Simulation summary

formula & symmetry & system & measured & method & remark & result \\
\hline
Al$_{2}$Ga$_{6}$S$_{3}$Se$_{5}$ & P3m1, no. 156 & neutral Va$_{\mathrm{Se}}$ center (site 4 of 5), 48-atom cell & - & HSE06+D3(BJ) & - & calculated widest band gap in the vicinity of the Fermi level 0.971 eV; calculated energy gap between occupied and unoccupied states 0.971 eV \\
Cu$_{3}$Nb$_{2}$O$_{8}$ & P$\bar{1}$, no. 2 & - & Cu3Nb2O8 (P-1): band gap = 2.5 eV (film, 145 nm, 295 K, UV-vis absorption edge) & r2SCAN+rVV10 & not the ground state & calculated widest band gap in the vicinity of the Fermi level 1.101 eV; calculated energy gap between occupied and unoccupied states 0.712 eV \\
GaO$_{2}$PS$_{2}$ & P1, no. 1 & As$_{\mathrm{P}}$ center, 1 in 6 & - & HISS & - & calculated widest band gap in the vicinity of the Fermi level 4.535 eV; calculated energy gap between occupied and unoccupied states 4.535 eV \\
hexagonal LiO & P6$_{3}$/mmc, no. 194 & - & optical gap = 3.0 eV (powder, 295 K, UV/Vis diffuse reflectance) & DFT-HSE06 & - & calculated widest band gap in the vicinity of the Fermi level 4.371 eV; calculated energy gap between occupied and unoccupied states 4.371 eV \\
Br$_{2}$CoF$_{2}$K$_{2}$ & C2/m, no. 12 & - & - & r2SCAN0 & - & calculated widest band gap in the vicinity of the Fermi level 6.155 eV; calculated energy gap between occupied and unoccupied states 6.155 eV; maximum local spin moment 2.764 μ_B \\
Ga3AlNAs3 & Pmm2 & neutral O interstitial, 32-atom cell & - & DFT-HSE06 & - & calculated widest band gap in the vicinity of the Fermi level 0.955 eV; calculated energy gap between occupied and unoccupied states 0.955 eV \\
As$_{2}$Bi$_{4}$Se$_{3}$ & P$\bar{3}$m1, no. 164 & Sn$_{\mathrm{As}}$ center, 1 in 8 & - & r2SCAN+D3(BJ) & - & calculated widest band gap in the vicinity of the Fermi level 0.485 eV; calculated energy gap between occupied and unoccupied states 0.000 eV \\
MgO$_{6}$Zn$_{5}$ & Pm, no. 6 & - & - & DFT-HSE06 & - & calculated widest band gap in the vicinity of the Fermi level 2.733 eV; calculated energy gap between occupied and unoccupied states 2.733 eV \\
MgZnS2 & P-4m2 & Cl substituting for S, 1 in 16 & - & DFT-PBEsol & - & calculated widest band gap in the vicinity of the Fermi level 2.411 eV; calculated energy gap between occupied and unoccupied states 0.000 eV \\
Li2SO4 & Cmcm & - & - & DFT-HSE06 & - & calculated widest band gap in the vicinity of the Fermi level 8.297 eV; calculated energy gap between occupied and unoccupied states 8.297 eV \\
NaScIn2Cl6 & R3 & neutral In_{i} defect, periodic cell with 30 atoms & - & DFT-HSE06 & - & calculated widest band gap in the vicinity of the Fermi level 1.299 eV; calculated energy gap between occupied and unoccupied states 0.454 eV; total magnetic moment per cell 1 μ_B; maximum local spin moment 0.132 μ_B \\
AgAsPbS$_{3}$ & P2$_{1}$/c, no. 14 & P$_{\mathrm{S}}$ center (3-fold site), 1 in 12 & - & DFT-r2SCAN & - & calculated widest band gap in the vicinity of the Fermi level 1.083 eV; calculated energy gap between occupied and unoccupied states 0.000 eV \\
NaRhSe$_{2}$ & R$\bar{3}$m, no. 166 & - & - & DFT-HSE06 & - & calculated widest band gap in the vicinity of the Fermi level 1.647 eV; calculated energy gap between occupied and unoccupied states 1.647 eV \\
Li2YScSe4 & P2/m & Hf substituting for Sc, 1 in 4 & - & DFT-PBEsol & - & calculated widest band gap in the vicinity of the Fermi level 1.058 eV; calculated energy gap between occupied and unoccupied states 0.000 eV \\
MgHgZn2Te4 & I-4 & Li substituting for Zn (site 1 of 2), 1 in 8 & - & DFT-PBEsol & - & calculated widest band gap in the vicinity of the Fermi level 0.983 eV; calculated energy gap between occupied and unoccupied states 0.000 eV \\
m-HfO$_{2}$ & - & Mg$_{\mathrm{Hf}}$ center, 25% Mg & undoped HfO2 (monoclinic, P21/c): band gap = 6.0 eV (approximate) & rev-vdW-DF2 & - & calculated widest band gap in the vicinity of the Fermi level 3.690 eV; calculated energy gap between occupied and unoccupied states 0.000 eV \\